First-principles data

At the r2SCAN meta-GGA level, Sr8RuRhO12 [R-3] shows a cell volume per atom of 14.9 A^3/atom. At the HSE06 hybrid DFT level, lanthanum titanium trioxide [Imma, No. 74] (on the lattice of LaGaO3) shows an average DOS within approximately ±0.2 eV of the Fermi level of 0.337 states/eV per atom. According to MACE-MPA-0 (machine-learned potential), Cu2ZnSnS4 [I-4] (at 16 GPa) has a cell volume per atom of 17.3 A^3/atom. In experiments on Cu2ZnSnS4 (I-4) at ambient pressure, the volume is 20.02 Å³/atom (293 K, diffraction). According to PET-OMat-S (machine-learned potential), YCoF<sub>6</sub> [R-3, No. 148] has a bulk modulus B<sub>0</sub> of 19 GPa.